First-principles data

* monoclinic MgZn₄Se₄Te (#8): HSE06 computed band gap 2.16 eV
* rhombohedral silver aluminum sulfide (AgAlS₂) (#166): GW (G0W0 from r2SCAN) computed maximum bandgap in the neighbourhood of the Fermi energy 2.722 eV, computed gap between the highest occupied and lowest unoccupied levels 2.722 eV [experiment: AgAlS2 (I-42d): band gap = 3.19 eV (single crystal, 300 K, thermoreflectance)]
* ZnSnPSb (I212121), Pb substituting for Sn, 1 in 8: r2SCAN+rVV10 energy of substitution 0.57 eV
* trigonal HfTiSi (#157), vanadium substitutional on titanium, 1 out of 9: HISS density of states N(E) averaged over approximately E_F ± 0.4 eV 0.341 states/eV per atom
* orthorhombic bismuth tantalate (BiTaO₄) (#30), tin substitutional on bismuth (Sn_Bi), 1 out of 4: HSE06 energy of substitution 0.48 eV
* monoclinic Cd₃PI₃ (#6), mercury substitutional on cadmium (Hg_Cd) (site 2 of 3), 1 out of 12: HSE06 unit-cell edge length a 7.440 Å, cell length b 4.485 Å, c-axis lattice parameter 7.838 Å, ΔV/V (per-atom volumes) 0.126 %
* tetragonal Na₂ZnSnS₄ (#121): TASK computed band gap 2.75 eV [experiment: Na2ZnSnS4 (tetragonal, I-4): band gap = 3.1 eV]
* monoclinic Ba₂InTe₄ (#11), neutral tellurium-on-indium antisite defect (Te_In), 28-atom supercell: r2SCAN (remark: doubtful: the cells may differ in a second way, such as a distortion that only some of them made, so their differences needn't come from the stated change) density of states N(E) averaged over approximately E_F ± 0.4 eV 0.115 states/eV per atom
* monoclinic TaMo (#12), (100) face, 4.0 Å thick layer: MS0 (remark: doubtful: it includes the strain energy of another functional's geometry) surface energy 3.10 J/m²
* rhombohedral RuPtAl₄ (#166), (112̄0) face, 6.2 Å thick layer: PBEsol density of states N(E) averaged over approximately E_F ± 0.2 eV 0.514 states/eV per atom
* tetragonal Hf₂N₂O (#139), arsenic substitutional on oxygen (As_O), 1 out of 5: PBEsol+SOC total magnetization of the cell 1 μ_B, maximum site-projected spin moment 0.319 μ_B, maximum on-site orbital magnetic moment (absolute value) 0.236 μ_B
* tetragonal Ca₄AuZn (#123): r2SCAN volume per atom 29.9 A^3/atom
* monoclinic Ca₃LaRh₄Sn₈ (#8): PET-OMat-S (machine-learned potential) volume per atom 23.2 A^3/atom
* cubic thorium disulfide (ThS₂) (#225), (311) face, 11.9 Å thick layer: HSE06 mean nearest-neighbor separation 2.724 Å, slab thickness d between the centres of the outermost atoms 10.98 Å, closest atom–atom distance 2.592 Å
* orthorhombic Hf₂Pd₂Au (#63), (001) face, 9.7 Å thick layer: r2SCAN mean nearest-neighbor separation 2.709 Å, slab thickness d between the centres of the outermost atoms 7.279 Å, closest atom–atom distance 2.661 Å
* Hg2Mo2O7 (P-1): LDA computed maximum bandgap in the neighbourhood of the Fermi energy 2.399 eV, computed gap between the highest occupied and lowest unoccupied levels 2.399 eV
* CrIr2Zn (P4/mmm), (110) surface, 5.8 Å film: vdW-DF-cx (remark: doubtful) WF 4.76 eV
* orthorhombic GeSiCSn (#24), boron substitutional on carbon (B_C), 1 out of 8: HSE06 computed maximum bandgap in the neighbourhood of the Fermi energy 0.315 eV, computed gap between the highest occupied and lowest unoccupied levels 0.000 eV
* tetragonal Sr₄Mg₃Al (#123), (110) face, 11.4 Å thick layer: r2SCAN surface energy 0.55 J/m²
* cubic NbRhCuIn (#216), hafnium substitutional on niobium (Hf_Nb), 1 out of 8: vdW-DF2 (remark: doubtful: it includes the strain energy of another functional's geometry) energy of substitution -0.89 eV
* VIr2Al8 (Immm), (001) surface, 11.1 Å film: r2SCAN+SOC density of states N(E) averaged over approximately E_F ± 0.2 eV 0.403 states/eV per atom
* monoclinic TaNb₆C₃N₄ (#8), neutral niobium-site vacancy (V_Nb) (site 4 of 6), 42-atom supercell, elemental reference states: r2SCAN defect formation energy 4.20 eV
* rhombohedral Fe₂TlSnO₆ (#146), cobalt substitutional on iron (Co_Fe) (site 2 of 2), 1 out of 8: r2SCAN unit-cell edge length a 5.358 Å, c-axis lattice parameter 14.15 Å, average of the 6 shortest interatomic distances from the doping site 2.131 Å, ΔV/V (per-atom volumes) -0.392 %
* monoclinic HfZrTi₄N₆ (#8): MACE-MPA-0 (machine-learned potential) incompressibility 244 GPa
* trigonal Ba₃Ti₂MnO₉ (#164), neutral oxygen-site vacancy (V_O) (next to 2 Ti), 45-atom supercell: r2SCAN total magnetization of the cell 11 μ_B, maximum site-projected spin moment 3.426 μ_B
* rhombohedral CdGaSbTe (#160): HSE06 unit-cell edge length a 4.449 Å, c-axis lattice parameter 22.33 Å, D_calc 5.616 g/cm³, mean nearest-neighbor separation 2.710 Å, closest atom–atom distance 2.675 Å
* monoclinic MgCd₃Zn₂Te₅Se (#8): PBEsol electron effective mass 0.09 mₑ
* hexagonal UCuGe (#187), (112̄0) face, 8.2 Å thick layer: PBEsol surface energy 1.76 J/m²
* monoclinic CaZnAs (#12), (010) face, 4.2 Å thick layer: LDA electron affinity χ 3.01 eV
* tetragonal LaAg₈Zn₄ (#139): MACE-MPA-0 (machine-learned potential) ΔE_f -0.17 eV atom⁻¹
* La2Pd4Al3Si (P-4m2), Pt substituting for Pd (site 2 of 3), 1 in 16: MS0 density of states N(E) averaged over approximately E_F ± 0.4 eV 0.605 states/eV per atom
* Mg2PN3 (Cmc21), Ga substituting for P, 1 in 6: mBEEF computed maximum bandgap in the neighbourhood of the Fermi energy 3.801 eV, computed gap between the highest occupied and lowest unoccupied levels 0.000 eV [experiment: undoped Mg2PN3 (Cmc21): band gap = 5.0 eV (powder, diffuse reflectance)]